First-principles data

| crystal | space group | system | functional | remark | result | lab value |
|---|---|---|---|---|---|---|
| rhombohedral RuBiO3 | R3c | -1.5% uniaxial strain along [0001] | WC | - | DOS within ~0.2 eV of EF 0.670 states/eV per atom | - |
| ZrNbO4 | P-4m2 | -0.75% biaxial strain in the (001) plane | DFT-PBEsol | - | average volume per atom 10.6 Å^3/atom | - |
| GaSbSe2Te | - | two-dimensional (2D) nanosheet, +1.5% biaxial strain in its plane | DFT (LDA) | doubtful | E_vac − E_VBM 5.46 eV | - |
| GeSe | - | two-dimensional (2D) nanosheet, +1.5% biaxial strain in its plane | DFT-PBE | - | EA 4.70 eV | - |
| trigonal MoSSe | P-3m1 | - | DFT (LDA) | - | average volume per atom 18.1 Å^3/atom | - |
| trigonal WTaS2Se2 | P3m1 | -0.75% biaxial strain in the (0001) plane | rVV10 | doubtful: the average over energy may be far from the value at the Fermi level itself, and can even change the other way | DOS within ~0.2 eV of EF 0.458 states/eV per atom | - |
| In2B5P2Sb5 | Cm | - | PET-OMat-S (machine-learned potential) | - | average volume per atom 19.6 Å^3/atom | - |
| Fe7O8 | R-3m | - | PET-OMat-S (machine-learned potential) | doubtful | average volume per atom 10.9 Å^3/atom | - |
| orthorhombic Al2Sn | Immm | at 2 GPa | DFT-PBE | - | DOS within ~0.2 eV of EF 0.440 states/eV per atom; mean carrier speed at the Fermi energy 14.20 10⁵ m/s | - |
| Be2TaScGe2 | P-3m1 | at 4 GPa | MACE-MPA-0 (machine-learned potential) | - | average volume per atom 13.7 Å^3/atom | - |
| trigonal AlGaN2 | P3m1 | +0.5% biaxial strain in the (0001) plane | GW (G0W0 from PBE) | - | computed electronic band gap 4.11 eV | - |
| monoclinic Na2CO3 | C2/m | +2% biaxial strain in the (010) plane | DFT-PBE | doubtful | harmonic average of the effective mass of holes over crystal directions 3.051 mₑ | - |
| rhombohedral Sn2CGe | R3m | - | DFT-PBEsol | - | a-axis lattice constant 3.901 Å; c lattice constant 19.84 Å; ρ_calc 6.139 g/cm^3; average nearest-neighbor distance ⟨dNN⟩ 2.316 Å | - |
| wurtzite GaP | P63mc | - | HSE06@PBE | - | computed minimum direct band gap 2.156 eV | GaP (P63mc): band gap 2.19 eV (nanostructure, film, 10 K, photoluminescence excitation) |
| orthorhombic ZnMg3F8 | Pmmm | - | DFT-PBE | - | average volume per atom 11.6 Å^3/atom | - |
| hexagonal Hf3Si3N8 | P-6 | - | DFT-PBE | doubtful | formation enthalpy -1.06 eV/atom | - |
| orthorhombic Sc2AlN3 | Immm | -0.5% uniaxial strain along [001] | DFT-PBE | - | energy difference ΔE with respect to the unstrained lattice 0.363 meV per atom; uniaxial tensile stress (negative in compression) -2.026 GPa | - |
| cubic MoTa | Pm-3m | +5.4% shear strain between [001] and [110] | DFT-PBE | - | lowest zone-centre optic mode frequency (negative when imaginary) 213.9 cm^-1 | - |
| CdPbTeSe | P-6m2 | - | vdW-DF-C09 | - | average volume per atom 37.5 Å^3/atom | - |
| cubic Sr4SeS3 | Pm-3m | - | DFT-PBEsol | - | elastic modulus C44 24.75 GPa; Poisson's ratio (Voigt–Reuss–Hill average) 0.233; longitudinal sound speed in the polycrystalline material 4.896 km s⁻¹; S-wave velocity of the polycrystalline material 2.888 km s⁻¹; ΘD (elastic) 315.6 K | - |
| HfV5N6 | P-6m2 | - | PET-OMat-S (machine-learned potential) | - | G_Hill 155.2 GPa; E_VRH 398.7 GPa; elastic modulus C11 535.0 GPa; elastic modulus C12 174.1 GPa; elastic modulus C13 179.1 GPa; elastic modulus C33 651.7 GPa | - |
| rhombohedral RuBiLaScO6 | R3 | - | BLYP | doubtful: it includes the strain energy of another functional's geometry | formation enthalpy -2.28 eV/atom | - |
| GaB5P3As3 | P3m1 | +1.5% uniaxial strain along [0001] | PET-OMAD-S (machine-learned potential) | - | average volume per atom 13.8 Å^3/atom | - |
| trigonal Ga5BN4As2 | P3m1 | - | hybrid DFT (HSE06) | - | computed electronic band gap 0.00 eV | - |
| ScLiSn | F-43m | - | DFT (r2SCAN) | - | average volume per atom 21.0 Å^3/atom | - |
| W2C | Pbcn | -0.8% biaxial strain in the (001) plane | DFT-PBE | - | DOS within ~0.4 eV of EF 0.483 states/eV per atom; energy difference ΔE with respect to the unstrained lattice 3.136 meV per atom; direction-averaged in-plane stress σip (positive for tension) -4.898 GPa | - |
| Al2PAs | R3m | at 0.5 GPa | DFT-PBE | without LO-TO splitting | ω_max(Γ) 411 cm^-1 | - |
| GaB2N2P | Cm | - | DFT (r2SCAN) | doubtful: it includes the strain energy of another functional's geometry | formation enthalpy -0.45 eV/atom | - |
| tetragonal SnHfO4 | P-4m2 | - | MACE-MPA-0 (machine-learned potential) | - | average volume per atom 11.5 Å^3/atom | - |
| BiSnSbTe4 | - | two-dimensional (2D) nanosheet | DFT-PBE | without LO-TO splitting | ω_max(Γ) 158 cm^-1 | - |
| orthorhombic Ni2Pt | Immm | -1% uniaxial strain along [100] | MEAM (force field) | - | energy difference ΔE with respect to the unstrained lattice 0.959 meV per atom; uniaxial tensile stress (negative in compression) -2.549 GPa | - |
| tetragonal BiMnNa | P4/nmm | -0.75% biaxial strain in the (110) plane | DFT-PBE | - | average volume per atom 25.4 Å^3/atom | - |